DFT results

| Crystal | Space group | Case | experiment | Functional | Remark | Result |
|---|---|---|---|---|---|---|
| KBiHf2O6 | Pmm2 | - | - | GGA-PBE | - | formation energy -2.70 eV per atom |
| VMoO5 | I4mm | - | - | revPBE | - | density of states within about 0.2 eV of the Fermi level 0.306 states/eV per atom |
| ScInAlN3 | P3m1 | - | - | PET-OMat-S (machine-learned potential) | - | shear modulus (Hill average) 114.5 GPa; Young's modulus (Hill average) 286.7 GPa; elastic constant C11 360.5 GPa; elastic constant C12 128.8 GPa; elastic constant C13 84.15 GPa; elastic constant C33 415.4 GPa |
| cubic Laves phase HfV2 | - | - | volume = 16.87 Å³/atom (diffraction) | PET-OMAD-S (machine-learned potential) | - | volume 15.7 Å³ per atom |
| MgZn7S6Se2 | P3m1 | -1.5% biaxial strain in the (0001) plane | - | PET-OMat-S (machine-learned potential) | - | energy relative to the unstrained cell 4.050 meV/atom; mean in-plane stress, positive in tension -2.062 GPa |
| Pb3SeTe2 | P3m1 | - | - | PET-OMat-S (machine-learned potential) | doubtful: it relaxed to a cell whose proportions differ from the given one's by over 8% | volume 44.1 Å³ per atom |
| WMoS2Se2 | P-6m2 | -0.5% uniaxial strain along [1-100] | - | rev-vdW-DF2 | - | energy relative to the unstrained cell 0.334 meV/atom; uniaxial stress, positive in tension -1.002 GPa |
| TiV | Cmmm | on the lattice of TiNb | - | GGA-PBE | - | magnetic moment 0.29 μB per atom |